First-principles data

formula; symmetry; case; method; remark; volume [Å³ per atom]; observed
ordered Si0.5Ge0.5; P21/m, No. 11; biaxially strained by -1% in the (001) plane; GGA-PBEsol; -; 21.0; -
ordered Ge0.5Si0.5O2; C2, No. 5; at 12 GPa; PET-OMat-S (machine-learned potential); -; 12.2; -
Eu3CeO4; Amm2; at 15 GPa; MACE-MPA-0 (machine-learned potential); -; 17.8; -
Bi2 K1; Fd-3m, No. 227; -; PET-MAD-S 1.6 (machine-learned potential); -; 35.9; -
hexagonal boron nitride; -; uniaxial strain ε = +3.6% along [1-100]; LDA; -; 9.0; unstrained BN (P63/mmc): volume = 9.04 Å³/atom (diffraction)
As1 Cd2 Mg1 P1; P3m1, No. 156; uniaxial strain ε = +2.4% along [11-20]; SCAN; -; 21.4; -
Cl1 Cs1 I5 Rb1 Sn1; Imm2, No. 44; -; r²SCAN; -; 43.6; -
As2 Pb1 Si1; P3m1, No. 156; -; optB88-vdW; -; 30.5; -
Ga4 Se7 Sn1; Pc, No. 7; uniaxial strain ε = +0.5% along [001]; PET-OMAD-S (machine-learned potential); -; 26.3; unstrained Ga4 Se7 Sn1 (Pc): volume = 26.25 Å³/atom (293 K, diffraction)
LiCrRu2; Fm-3m; -; GGA-PBE; -; 12.4; -
In2 N1 Sb1; Cm, No. 8; uniaxial strain ε = -2.4% along [100]; GGA-PBE; -; 24.7; -
shandite-type Rh3Pb2Se2; -; -; GGA-PBEsol; -; 19.5; -
ordered Hf0.25Zr0.75O2; Pmm2, No. 25; -; PET-OMat-S (machine-learned potential); -; 11.5; -
K2NiF4-type Ba2ZrO4; -; -; GGA-PBEsol; doubtful; 16.6; volume = 17.16 Å³/atom (diffraction)
wurtzite GaP; P63mc; -; GFN1-xTB (tight binding); -; 22.5; GaP (F-43m): volume = 20.24 Å³/atom (diffraction)
Mg7 Mn1; Fm-3m, No. 225; -; MACE-MPA-0 (machine-learned potential); not the ground state; 21.5; -
14H-carborundum; P3m1, No. 156; biaxially strained by -0.75% in the (10-10) plane; GGA-PBE; -; 10.4; unstrained SiC (P3m1): volume = 10.35 Å³/atom (diffraction)
Hf1 O8 Si3; Fmm2, No. 42; -; r²SCAN; -; 20.2; -
bcc elemental tin; Im-3m, No. 229; -; GGA-PBE; -; 27.6; Sn (I41/amd): volume = 27.05 Å³/atom (diffraction)
CdSnSSe; Amm2; at 6 GPa; CHGNet 0.3.0 (machine-learned potential); -; 21.9; -
Bi2 Mn1 O6 Sn1; Cm, No. 8; -; GGA-PBE; -; 15.4; -
ordered In0.5Ga0.5P0.5As0.5; R3m, No. 160; -; SevenNet-l3i5 (machine-learned potential); -; 25.1; -
orthorhombic barium metatitanate; -; biaxially strained by +2.4% in the (100) plane; GGA-PBE; -; 13.9; unstrained BaTiO3 (Amm2): volume = 12.87 Å³/atom (diffraction)
Au1 Cu1 Sn2; P-6m2, No. 187; -; PET-OMat-S (machine-learned potential); -; 21.6; -